{"compound": "FeAuF6", "space_group": "R-3", "system": "using the RuAuF6 cell parameters", "method": "r2SCAN+rVV10", "net magnetic moment [μB/atom]": 0.38}
{"compound": "Co2Si", "space_group": "Fm-3m", "method": "r2SCAN-L", "remark": "doubtful", "net magnetic moment [μB/atom]": 0.10}
{"compound": "ScRuCo2C", "space_group": "P4/mmm", "system": "-1% biaxial strain in the (001) plane", "method": "optB88-vdW", "net magnetic moment [μB/atom]": 0.19}
{"compound": "Cs2CaMnBr6", "space_group": "P-3m1", "method": "r2SCANh", "net magnetic moment [μB/atom]": 0.50}
{"compound": "CaRuO4", "space_group": "I41/a", "system": "-0.5% isotropic strain within the (001) plane", "method": "r2SCAN0", "net magnetic moment [μB/atom]": 0.00}
{"compound": "Mn2BiSe", "space_group": "C2/m", "method": "HSE06", "net magnetic moment [μB/atom]": 2.31}
{"compound": "CoPt2Pd", "space_group": "P-1", "method": "PBEsol", "net magnetic moment [μB/atom]": 0.70}
{"compound": "NbTiMn4", "space_group": "F-43m", "system": "on the lattice of HfTiMn4", "method": "PBEsol", "net magnetic moment [μB/atom]": 0.40}
{"compound": "CrSe2", "space_group": "Pa-3", "method": "r2SCAN", "net magnetic moment [μB/atom]": 0.72}
{"compound": "LaCoSi", "space_group": "P4/nmm", "method": "rev-vdW-DF2", "net magnetic moment [μB/atom]": 0.12}
{"compound": "Fe2Pt3", "space_group": "I4/mmm", "system": "using the Fe2Ni3 cell parameters", "method": "PBEsol", "net magnetic moment [μB/atom]": 0.58}
{"compound": "CuF2", "space_group": "Cmce", "method": "r2SCAN+rVV10", "net magnetic moment [μB/atom]": 0.33}
{"compound": "MnTe (manganese monotelluride)", "space_group": "Cmc21", "system": "+2.4% biaxial strain in (100), no Poisson relaxation", "method": "LDA", "net magnetic moment [μB/atom]": 0.00}
{"compound": "CaFe2Si2", "space_group": "I4/mmm", "system": "uniaxially strained by +2% along [100], zero transverse strain", "method": "LDA", "net magnetic moment [μB/atom]": 0.53}
{"compound": "Mn2RhGe", "space_group": "P4/mmm", "method": "PBEsol", "net magnetic moment [μB/atom]": 1.31}
{"compound": "hexagonal iron monogermanide", "system": "under uniaxial strain of -1.2% in the [1-100] direction", "measured": "FeGe (P213): net moment = 0.5 μB/atom (on a bulk sample)", "method": "r2SCAN", "net magnetic moment [μB/atom]": 1.09}